First-principles data

Crystal, Space group, System, experimental value, Method, Calculated smallest direct gap [eV]
AlGaS3, Cm, -, -, HSE06@PBE, 2.366
InTe(010) surface, C2/m, slab thickness = 4.5 Å, "bulk InTe (tetragonal TlSe-type, I4/mcm): band gap 0.4 eV (77 K, scanning tunnelling spectroscopy)", HSEsol, 1.453
4H-CdI2, P63mc, "nanosheet, 3-layer-thick film", "CdI2 (P63mc): smallest direct gap 3.8 eV (at an unstated temperature, by optical reflectivity, on a single crystal)", HSE06@PBE, 3.328
WS2, P63/mmc, -, "smallest direct gap 2.0 eV (300 K, A exciton transition energy, exciton binding not added)", MS2, 1.893
CdP2, Pna21, -, "CdP2 (P43212): band gap 2.02 eV (single crystal, 293 K)", PBE, 1.674
wurtzite AlN(10-10) surface, -, slab thickness = 8.1 Å, "bulk AlN (2H, P63mc): band gap 6.2 eV (300 K)", PBEsol, 2.574
TiHf3O8, Immm, -, -, PBEsol, 2.591
orthorhombic KCNS(010) surface, -, slab thickness = 6.6 Å, -, PBEsol, 4.332
SnGe2N4(010) surface, P21/m, slab thickness = 8.1 Å, -, PBE, 0.181
alpha-SnSe, Pnma, "nanosheet, 1-layer slab", "bulk SnSe (orthorhombic (GeS-type, Pnma)): smallest direct gap 1.07 eV (single crystal, 20 K, photoreflectance)", HSE06, 1.497
OsSbSe, P21/c, -, -, HSEsol, 2.000
B2AlN3(100) surface, I-4m2, slab thickness = 6.8 Å, -, PBE0@PBE, 3.572
BiSbSe2Te, R-3m, "nanosheet, 2-layer-thick film", "bulk BiSbSe2Te (alloy, R-3m): band gap 0.26 eV (5 K, onset of infrared transmittance)", HSE06, 1.078
SnBaF4, P4/nmm, -, -, HSE06, 4.536
GeBiSbTe4, R3m, -, "GeBiSbTe4 (trigonal, R-3m): band gap 0.2 eV", rev-vdW-DF2, 0.380
ZnAsS(010) surface, Pnma, slab thickness = 7.4 Å, -, PBEsol, 0.304